| Formula | Symmetry | System | experimental value | Method | Result |
|---|---|---|---|---|---|
| AlGa3N4 | Pm, monoclinic | - | - | LDA | hole mass (harmonic mean over directions) 0.565 m_e |
| SrKCO3F | P-6m2, hexagonal | +3% biaxial strain in the (11-20) plane, other dimensions held | unstrained SrKCO3F (P-6m2): optical gap = 6.36 eV (single crystal, UV transmission cut-off wavelength) | PBE0@PBE | computed smallest direct gap 6.396 eV |
| BiInS2Te | Imm2 | - | - | GGA-PBE | hole mass (harmonic mean over directions) 1.312 m_e |
| Co | Fm-3m | - | Co (cubic close-packed (fcc), nanocrystalline, Fm-3m): ordered moment = 1.8 μB (film, 21.6 nm, for Co, 300 K, SQUID magnetometry) | GGA-PBEsol | largest spin moment on one atom 1.585 μB |